Simulation summary

Formula  Symmetry  System  Method  Remark  Result  measured
tetragonal CuSr$_2$O$_4$ (001)  I4/mmm  6.1 Å film  DFT (r2SCAN)  -  electronic density of states near the Fermi level (within about 0.2 eV) 0.448 states/eV per atom  -
tetragonal SnCuO$_2$  P4mm  2D sheet, 3 layers  PBE+D3(BJ)  doubtful  electronic density of states near the Fermi level (within about 0.2 eV) 0.348 states/eV per atom  -
MoSi2-type ZnTi$_2$ (110)  -  8.5 Å film  RPBE  -  electronic density of states near the Fermi level (within about 0.2 eV) 1.649 states/eV per atom  -
rhombohedral TiTaSi$_2$ (11$\bar{2}$0)  R$\bar{3}$m  5.4 Å film  DFT (PBEsol)  -  electronic density of states near the Fermi level (within about 0.2 eV) 0.900 states/eV per atom  -
hexagonal AlNbTiC (11$\bar{2}$0)  P$\bar{6}$m2  4.6 Å film  DFT (PBE)  -  electronic density of states near the Fermi level (within about 0.2 eV) 0.751 states/eV per atom  -
orthorhombic tellurium (100)  Cmmm  4.5 Å film  DFT (PBEsol)  doubtful  electronic density of states near the Fermi level (within about 0.2 eV) 0.962 states/eV per atom  -
HfZrSe2Te2  Pm  sheet, 2 layers  DFT (PBE)  -  electronic density of states near the Fermi level (within about 0.2 eV) 0.196 states/eV per atom  -
B20 nickel monosilicide  P2$_1$3  -  DFT-LDA  -  electronic density of states near the Fermi level (within about 0.2 eV) 0.319 states/eV per atom  -
cubic Nb$_3$Ta (110)  Fm$\bar{3}$m  6.9 Å film  DFT (PBEsol)  -  electronic density of states near the Fermi level (within about 0.2 eV) 1.335 states/eV per atom  -
diyttrium carbide  -  thin (11$\bar{2}$0)-oriented layer, about 7 Å thick  r2SCAN+rVV10  -  electronic density of states near the Fermi level (within about 0.2 eV) 0.724 states/eV per atom  -
rhombohedral CdSnTe$_2$  R$\bar{3}$m  -  LDA (VWN)  -  electronic density of states near the Fermi level (within about 0.2 eV) 0.284 states/eV per atom; average band velocity magnitude at E$_F$ 6.917 10⁵ m/s  -
orthorhombic NbTa$_2$Ge$_6$ (001)  C222  6.8 Å film  DFT (PBE)  -  electronic density of states near the Fermi level (within about 0.2 eV) 0.953 states/eV per atom  -
Rh2CdPb3  Fmm2  -  DFT (PBE)  -  electronic density of states near the Fermi level (within about 0.2 eV) 0.538 states/eV per atom  -
TaAg3  Pm-3m  (111) surface, 7.2 Å film  WC  -  electronic density of states near the Fermi level (within about 0.2 eV) 1.817 states/eV per atom  -
Co2NiSi6  Immm  (100) surface, 3.8 Å film  DFT (PBE)  -  electronic density of states near the Fermi level (within about 0.2 eV) 0.524 states/eV per atom  -
NiAs-type chromium monotelluride (10$\bar{1}$0)  -  3.5 Å film  DFT (PBE)  -  electronic density of states near the Fermi level (within about 0.2 eV) 0.341 states/eV per atom; spin polarisation near the Fermi level 79.61 %; largest single-site spin moment (m$_{max}$) 3.793 μ_B  -
rhombohedral Ge$_2$MnTe$_4$  R3m  -  rev-vdW-DF2  -  electronic density of states near the Fermi level (within about 0.2 eV) 0.440 states/eV per atom; spin polarisation near the Fermi level 25.92 %; largest single-site spin moment (m$_{max}$) 3.348 μ_B  -
L10 ZnPt (110)  P4/mmm  18.3 Å film  DFT (PBE)  -  electronic density of states near the Fermi level (within about 0.2 eV) 0.276 states/eV per atom  -
anti-CdI2-type dititanium oxide (10$\bar{1}$0)  P$\bar{3}$m1  7.7 Å film  DFT-LDA  -  electronic density of states near the Fermi level (within about 0.2 eV) 1.404 states/eV per atom  -
rhombohedral ferrous chloride  R$\bar{3}$m  2D sheet, 4 layers  DFT-LDA  -  electronic density of states near the Fermi level (within about 0.2 eV) 0.805 states/eV per atom; spin polarisation near the Fermi level -100 %; largest single-site spin moment (m$_{max}$) 3.607 μ_B  -
LaC2  -  (001) film, about 13 Å thick, with B for the outermost C  DFT (PBEsol)  -  electronic density of states near the Fermi level (within about 0.2 eV) 0.469 states/eV per atom  -
L12 Pt$_3$Ti (111)  -  9.0 Å film  optB88-vdW  -  electronic density of states near the Fermi level (within about 0.2 eV) 0.520 states/eV per atom  -
monoclinic ZrHfH$_4$  C2/m  -  DFT (PBEsol)  -  electronic density of states near the Fermi level (within about 0.2 eV) 0.198 states/eV per atom  -
monoclinic TaHfTe$_4$  P2/m  2D sheet, 3 layers  r2SCAN+rVV10  -  electronic density of states near the Fermi level (within about 0.2 eV) 0.485 states/eV per atom  -
CdI2-type FeBr2  P-3m1  -  DFT (PBE)  -  electronic density of states near the Fermi level (within about 0.2 eV) 0.878 states/eV per atom; average band velocity magnitude at E$_F$ 1.373 10⁵ m/s; spin polarisation near the Fermi level -100 %; largest single-site spin moment (m$_{max}$) 3.494 μ_B  ordered moment 4.2 μB (for Fe, 4.2 K)
orthorhombic tungsten diphosphide (010)  -  22.3 Å film  DFT (PBE)  -  electronic density of states near the Fermi level (within about 0.2 eV) 0.282 states/eV per atom  -
C54 TiSi2  Fddd  (001) surface, 10.7 Å film  DFT (r2SCAN)  -  electronic density of states near the Fermi level (within about 0.2 eV) 0.538 states/eV per atom  -
monoclinic AuNi  C2/m  -  vdW-DF-C09  -  electronic density of states near the Fermi level (within about 0.2 eV) 1.224 states/eV per atom; average band velocity magnitude at E$_F$ 2.230 10⁵ m/s; spin polarisation near the Fermi level -58.19 %; largest single-site spin moment (m$_{max}$) 0.355 μ_B  -
TaNbAsP  Imm2  -  DFT-LDA  -  electronic density of states near the Fermi level (within about 0.2 eV) 0.154 states/eV per atom; average band velocity magnitude at E$_F$ 3.354 10⁵ m/s  -
orthorhombic manganese phosphide  -  -  DFT (PBE)  -  electronic density of states near the Fermi level (within about 0.2 eV) 0.521 states/eV per atom; spin polarisation near the Fermi level -49.98 %; largest single-site spin moment (m$_{max}$) 1.432 μ_B  ordered moment 1.29 μB (for Mn, roughly, in the ferromagnetic phase)
orthorhombic Ni$_2$GeSi (110)  Pmm2  9.0 Å film  PW91  -  electronic density of states near the Fermi level (within about 0.2 eV) 0.291 states/eV per atom  -
tetragonal AuZr$_2$ (100)  I4/mmm  9.9 Å film  rev-vdW-DF2  -  electronic density of states near the Fermi level (within about 0.2 eV) 1.002 states/eV per atom  -